Hg2Zn2S3Se (P3m1, #156) was studied in PBEsol, where its volume per atom equals 23.1 Å³ per atom.
Ba2PbP2 (Cmc21) was studied in PET-OMat-S (machine-learned potential), where its lowest optical phonon frequency at Γ (imaginary shown as negative) equals 37.54 1/cm.
TiSO5 (Pnma, #62) was studied in MACE-MPA-0+D3(BJ) (machine-learned potential), where its volume per atom equals 14.0 Å³ per atom. In the lab, it shows a volume of 12.95 Å³/atom (298 K, diffraction).
KLiMnO3 (Cmcm, #63) was studied in PBE+U, where its computed band gap on the k-point mesh, which may exceed the true gap (0 if below 0.1 eV) equals 1.02 eV.
Within PET-OMat-S (machine-learned potential), RuNiAl2 (P4/mmm, #123) (-3% biaxial strain in the (001) plane) is found to have a volume per atom of 12.4 Å³ per atom.
Within PBE+D3(BJ), MoWS4 (P-6m2) (-0.5% biaxial strain in the (0001) plane) is found to have a strain perpendicular to the (0001) plane of 0.168 %.
Within SevenNet-0 (machine-learned potential), K2Al2SO3 (R-3m, #166) is found to have a C44 of 16.70 GPa, a Poisson's ratio (Voigt–Reuss–Hill average) of 0.329, a longitudinal sound speed in the polycrystalline material of 6.671 km s⁻¹, a speed of sound (shear waves, polycrystal) of 3.370 km s⁻¹ and an elastic-constant Debye temperature TD of 413.8 K.
InGaAsSb (R3m, #160) (-2% biaxial strain in the (0001) plane) was studied in LDA, where its average DOS within approximately ±0.2 eV of the Fermi level equals 0.128 states/eV per atom, its strain energy equals 7.505 meV/atom and its ⟨σ∥⟩ (tension positive) equals -2.139 GPa.
Within PBE, alpha-quartz SiO2 (P3221) is found to have a heat of formation of -2.69 eV per atom. As measured, it has a formation enthalpy of -910.6 kJ/mol, or -3.146 eV/atom (298.15 K, CODATA key value).
Within r²SCAN+D3(BJ), Ti4S4SeTe3 (Pm) is found to have a heat of formation of -1.13 eV per atom.
Within EAM (force field), CoPd (P-6m2) (+1.5% uniaxial strain along [0001]) (remark: without LO-TO splitting) is found to have a top zone-centre optical mode of 250 1/cm.
Within PBEsol, pyrochlore La2Ti2O7 (Fd-3m) (+2% biaxial strain in the (001) plane, other dimensions held) is found to have a computed bandgap energy of 2.73 eV. Experiment gives unstrained La2Ti2O7 (monoclinic perovskite, P21) a band gap of 3.8 eV.
Within vdW-DF-C09, La2Ag3Cu3Al4 (Amm2, #38) is found to have a volume per atom of 18.3 Å³ per atom.
yttrium tantalate (P2_1, #4) (+2% biaxial strain in the (001) plane) was studied in PBEsol, where its computed smallest direct gap equals 3.120 eV. In the lab, unstrained YTaO4 (C2/c) shows a band gap of 5.0 eV (transmittance).
Cu2InAlSe4 (P-3m1, #164) was studied in MACE-MPA-0 (machine-learned potential), where its heat of formation equals -0.36 eV per atom.
Within PBE, CrIr3 (Pm-3m, #221) is found to have an a of 3.815 Å, a ρ of 18.79 g/cc and a mean NN distance of 2.698 Å. As measured, it has a = 3.801 Å (α', ordered Cu3Au type).
Within PBE+D3(BJ), NbWTi2Se8 (P3m1, #156) (at 6 GPa) is found to have a volume per atom of 18.9 Å³ per atom.
W2IrPt (Pmm2) (-1.5% biaxial strain in the (100) plane) was studied in PBEsol, where its average DOS within approximately ±0.2 eV of the Fermi level equals 0.487 states/eV per atom, its average Fermi velocity equals 5.148 10⁵ m/s, its strain energy equals 15.24 meV/atom and its ⟨σ∥⟩ (tension positive) equals -11.19 GPa.
TaTiRe2 (P2/m, #10) was studied in PET-MAD-S 1.6 (machine-learned potential) (remark: without LO-TO splitting), where its top zone-centre optical mode equals 285 1/cm.
Within PBEsol, WMoO6 (Cmcm, #63) is found to have a computed smallest direct gap of 0.301 eV.
Within PBEsol, CaMnBi2 (P4/nmm) is found to have a net magnetic moment μ of 0.00 μ_B/atom.
Zn2SSe (R-3m, #166) (on the lattice of Sn2SSe) was studied in r2SCAN, where its computed bandgap energy equals 0.00 eV.
Within LDA, HfWNb2N4 (P2/m, #10) is found to have a volume per atom of 10.4 Å³ per atom.
Within HSE06@PBE, a sheet of ZrSSe (+0.5% biaxial strain in its plane) (remark: doubtful) is found to have an ionization potential of 6.29 eV.
A sheet of NbWS2Se2 (-1% uniaxial strain along a shortest lattice vector) was studied in PBE, where its average DOS within approximately ±0.2 eV of the Fermi level equals 0.512 states/eV per atom.
WTaFe2 (Fm-3m, #225) was studied in EAM (force field), where its volume per atom equals 13.7 Å³ per atom.
Within r2SCAN, titanium orthosilicate (P2, #3) (+1.5% uniaxial strain along [010]) is found to have a volume per atom of 15.6 Å³ per atom.
Within PBE, Sc3InN4 (Pm-3m) is found to have a volume per atom of 11.9 Å³ per atom.
Within PBEsol, Ni2AgCuAl2 (Amm2, #38) (+1.2% biaxial strain in the (001) plane) is found to have a computed bandgap energy of 0.00 eV.
cubic distrontium silicide was studied in HSE06, where its computed smallest direct gap equals 0.778 eV.
Within revTPSS, NbO2 (Fm-3m) (remark: doubtful: it includes the strain energy of another functional's geometry) is found to have an energy relative to the C2/m phase of 165.0 meV/atom.
LiHNb2O6 (R3) was studied in SevenNet-0 (machine-learned potential) (remark: without LO-TO splitting), where its top zone-centre optical mode equals 1311 1/cm.